First-principles data

rVV10 predicts that Na2SiO3 (space group Cmc2_1) has a length of lattice vector a of 10.568 Å, a unit-cell parameter b of 6.102 Å and a c of 4.847 Å. In the lab, Na2SiO3 (Cmc21) shows a = 10.43, b = 6.02, c = 4.81 Å (diffraction, on the paper's own axes).
AM05 gives Ti3Na2O7 (space group P2_1/m) a length of lattice vector a of 8.590 Å, a unit-cell parameter b of 3.788 Å, a c of 9.131 Å and a lattice angle β of 101.69 degrees.
r²SCAN+D4 predicts that BaSi2O5 (space group Pnma) has a length of lattice vector a of 13.519 Å, a unit-cell parameter b of 7.675 Å and a c of 4.605 Å. In the lab, it shows a = 13.538, b = 7.696, c = 4.636 Å (powder XRD, on the paper's own axes).
AM05 predicts that PbBrF (space group P4/nmm) has a length of lattice vector a of 4.134 Å and a c of 7.889 Å. As measured, PbBrF (P4/nmm) has a = 4.18, c = 7.59 Å.
HSE06+D3 predicts that VAlTe2O8 (space group P2_1/c) has a length of lattice vector a of 7.824 Å, a unit-cell parameter b of 4.782 Å, a c of 17.464 Å and a lattice angle β of 113.10 degrees. In the lab, it shows a = 7.935 Å (298 K, X-ray diffraction, on the paper's own axes).
vdW-DF-cx gives AlSb a length of lattice vector a of 6.171 Å. In the lab, AlSb (F-43m) shows a = 6.136 Å (zincblende, 298 K).
HSE06 gives MoOCl2 (space group C2/m) a length of lattice vector a of 14.915 Å, a unit-cell parameter b of 3.754 Å, a c of 6.591 Å and a lattice angle β of 104.69 degrees. Experimentally, MoOCl2 (C2/m) has a = 12.721, b = 3.755, c = 6.524 Å (monoclinic NbOCl2-type layered, on the paper's own axes).
RPBE gives orthorhombic ZrCaO3 (space group Pnma) a length of lattice vector a of 5.846 Å, a unit-cell parameter b of 8.143 Å and a c of 5.668 Å. As measured, ZrCaO3 (Pnma) has a = 4.02 Å (perovskite, on the paper's own axes).
r2SCAN predicts that rock salt HfN (space group Fm-3m) has a length of lattice vector a of 4.523 Å. Experiment gives it a = 4.51 Å (NaCl type, powder, 302 K, X-ray diffraction).
r²SCAN0 predicts that claudetite I (As2O3) has a length of lattice vector a of 4.566 Å, a unit-cell parameter b of 13.236 Å, a c of 6.800 Å and a lattice angle β of 127.90 degrees. In the lab, it shows a = 4.546, b = 13.001 Å (X-ray diffraction, on the paper's own axes).
PBE+U predicts that corundum-type Nb2Co4O9 has a length of lattice vector a of 5.230 Å and a c of 14.262 Å. In experiments on it, a = 5.168, c = 14.127 Å (corundum-type trigonal, 300 K, X-ray powder diffraction).
SCAN gives CdSb (space group Pbca) a length of lattice vector a of 6.497 Å, a unit-cell parameter b of 8.227 Å and a c of 8.583 Å. Experiment gives it a = 6.47 Å (300 K, on the paper's own axes).
B3LYP gives B2 MgY a length of lattice vector a of 3.825 Å. In the lab, it shows a = 3.796 Å (experiment quoted from Pearson's Handbook).
revPBE+D3 predicts that inverse spinel Fe2NiO4 (space group Imma) (remark: D3 may have made this false) has a length of lattice vector a of 5.871 Å, a unit-cell parameter b of 5.911 Å and a c of 8.257 Å.
vdW-DF-cx predicts that titanite-type CaSi2O5 (space group C2/c) has a length of lattice vector a of 6.349 Å, a unit-cell parameter b of 8.419 Å, a c of 6.573 Å and a lattice angle β of 113.16 degrees. Experiment gives it a = 6.342 Å (single crystal, single-crystal X-ray diffraction at room pressure, on the paper's own axes).
rVV10 gives orthorhombic PbCsBr3 (remark: it relaxed far from the starting structure) a length of lattice vector a of 8.614 Å, a unit-cell parameter b of 11.844 Å and a c of 7.803 Å. As measured, it has a = 5.874 Å (perovskite, on the paper's own axes).
PBEsol predicts that InI (space group Cmcm) has a length of lattice vector a of 4.738 Å, a unit-cell parameter b of 12.449 Å and a c of 4.690 Å. When InI (Cmcm) is measured, a = 4.763, b = 12.781, c = 4.909 Å (diffraction, on the paper's own axes).
PBE+U gives MnTbO3 (space group Pnma) a length of lattice vector a of 5.934 Å, a unit-cell parameter b of 7.462 Å and a c of 5.350 Å. Experimentally, it has a = 5.302, b = 5.856, c = 7.401 Å (orthorhombic distorted perovskite, single crystal, 300 K, Pbnm setting, diffraction, on the paper's own axes).
HSE06+D3 gives inverse spinel Fe2CuO4 (space group Imma) (remark: D3 may have made this false) a length of lattice vector a of 5.774 Å, a unit-cell parameter b of 5.730 Å and a c of 8.749 Å.
r²SCANh gives delafossite FeCuO2 a length of lattice vector a of 3.029 Å and a c of 17.066 Å. In experiments on it, a = 3.036, c = 17.162 Å (3-layer polytype, powder, XRD).
HSEsol gives CuLaOSe (space group P4/nmm) a length of lattice vector a of 4.020 Å and a c of 8.712 Å. In experiments on CuLaOSe (P4/nmm), a = 4.067, c = 8.797 Å (powder, X-ray diffraction).
PBE predicts that alpha-MoO3 (space group Pnma) (remark: it relaxed far from the starting structure) has a length of lattice vector a of 16.741 Å and a unit-cell parameter b of 3.684 Å. Measurements on it find a = 13.86, b = 3.697, c = 3.962 Å (diffraction, on the paper's own axes).
revTPSS predicts that YbCl2 (space group Pbca) has a length of lattice vector a of 6.626 Å, a unit-cell parameter b of 12.931 Å and a c of 6.906 Å. In the lab, YbCl2 (Pbca) shows a = 6.7, b = 13.18, c = 6.96 Å (diffraction, on the paper's own axes).
HSE06 gives cubic HgF2 a length of lattice vector a of 5.565 Å. Experiment gives it a = 5.54 Å (fluorite type).
LAK predicts that Cu2CaBa2Tl2O8 (space group I4/mmm) has a length of lattice vector a of 3.907 Å and a c of 30.265 Å. Measurements on Cu2CaBa2Tl2O8 (I4/mmm) find a = 3.856, c = 29.26 Å (Tl2212, oxygen content 8+δ).
optB86b-vdW gives LiI (space group Fm-3m) a length of lattice vector a of 5.957 Å. As measured, LiI (Fm-3m) has a = 6.012 Å (300 K).
OFR2 predicts that B11 TiAu (space group P4/nmm) has a length of lattice vector a of 3.310 Å and a c of 6.038 Å. When it is measured, a = 3.33 Å (TiCu type (B11), room-temperature phase).
optB86b-vdW gives orthorhombic ScLaO3 (space group Pnma) a length of lattice vector a of 5.790 Å, a unit-cell parameter b of 8.078 Å and a c of 5.669 Å. As measured, it has a = 5.794, b = 8.095, c = 5.678 Å (295 K, on the paper's own axes).
PBE0 predicts that ThSi2-type BaGe2 (space group I41/amd) has a length of lattice vector a of 4.807 Å and a c of 14.612 Å. As measured, it has a = 4.769, c = 14.737 Å (diffraction).
B3LYP predicts that klockmannite CuSe (space group P63/mmc) has a length of lattice vector a of 4.089 Å and a c of 17.818 Å. In experiments on CuSe (P63/mmc), a = 3.939, c = 17.25 Å (powder, X-ray diffraction).
B3LYP gives rock salt GdN a length of lattice vector a of 5.024 Å. Experiment gives GdN (Fm-3m) a = 4.99 Å (NaCl type).
SCAN gives C (space group Fd-3m) a length of lattice vector a of 3.552 Å. Experiment gives it a = 3.566 Å (diamond).